Calculated properties

Task: estimate the DFT-PBE result for BaSrMg4Bi4 (P-3m1) (+1.2% uniaxial strain along [1-100]).
Answer: direction-averaged hole mass mh (harmonic mean) 0.079 m_e, E(ε) − E(0) 0.760 meV atom⁻¹ and σ (uniaxial, tension positive) 0.611 GPa

Q: What does DFT-r2SCAN give for TiRuO3 (R3c) (-2% biaxial strain in the (0001) plane)?
A: The E(ε) − E(0) is 4.966 meV atom⁻¹ and the average in-plane stress (tensile positive) is -3.911 GPa.

Task: estimate the DFT-PBE result for PbBi2S2Te2 (I-4m2).
Answer: cell volume per atom 31.5 A^3/atom

Q: What does DFT-r2SCAN give for trigonal Mg₄Ta₂S₉ (P3̄c1)?
A: The electron band mass is 0.55 m_e.

Task: estimate the MACE-MPA-0 (machine-learned potential) result for rhombohedral Mg₂TiSnO₆ (R3).
Answer: Voigt–Reuss–Hill shear modulus 75.30 GPa, Hill-averaged Young's modulus 194.1 GPa, elastic modulus C11 286.8 GPa, elastic modulus C12 124.5 GPa, elastic modulus C13 83.04 GPa and elastic modulus C33 239.0 GPa

Task: estimate the DFT-PBE result for beta-Sn₃N₄.
Answer: formation energy from the elements 0.43 eV per atom

In the lab, unstrained ScNbO4 (monoclinic wolframite-type, P2/c) shows a band gap of 4.8 eV (powder, UV-vis diffuse reflectance).
Task: estimate the DFT-PBE result for tetragonal ScNbO₄ (P4̄m2) (with the lattice vectors of YNbO₄).
Answer: calculated VBM–CBM gap 1.78 eV

Q: What does DFT-PBEsol give for orthorhombic FePtB (Ima2) (with the lattice vectors of FeNiB)?
A: The average nearest-neighbor distance ⟨dNN⟩ is 2.083 angstrom and the Pt-site bond length averaged over the 15 nearest neighbours is 2.459 angstrom.

Q: What does r2SCANh give for TiSiC2 (P3m1) (at 3 GPa)?
A: The calculated VBM–CBM gap is 1.92 eV.

Q: What does DFT-PBE give for FeB-type TiSi (-2.25% biaxial strain parallel to (001))?
A: The density of states within about 0.2 eV of the Fermi energy is 0.318 states/eV per atom, the E(ε) − E(0) is 16.38 meV atom⁻¹ and the average in-plane stress (tensile positive) is -7.827 GPa.

Q: What does DFT-HSE06 give for monoclinic ordered Ge₁.₅Si₁.₅N₄ (Pm)?
A: The calculated direct gap Eg,dir is 5.060 eV.

When FeN (F-43m) at ambient pressure is measured, the volume is 9.99 Å³/atom (diffraction).
Q: What does MACE-MPA-0 (machine-learned potential) give for zincblende FeN (P = 3 GPa)?
A: The cell volume per atom is 9.4 A^3/atom.

As measured, LaAs (Fm-3m) has a bulk modulus of 92 GPa.
Task: estimate the DFT (LDA) result for rocksalt LaAs (Fm3̄m).
Answer: bulk modulus 76 GPa

In the lab, unstrained TaAl3 (I4/mmm) shows a band gap of 0 eV (metallic, no gap).
Task: estimate the DFT-PBEsol result for D022 TaAl₃ (I4/mmm) (with the lattice vectors of TaGa₃).
Answer: calculated VBM–CBM gap 0.00 eV

Q: What does LAK give for tetragonal Ba₂HfRuO₆ (P4/mmm) (+1.6% biaxial strain parallel to (001), zero out-of-plane strain) (remark: not the ground state)?
A: The net magnetic moment μ is 0.22 μB per atom.

Task: estimate the LDA+U result for calcite-type NiCO₃ (+2% strain along [112̄0], no Poisson relaxation).
Answer: net magnetic moment μ 0.00 μB per atom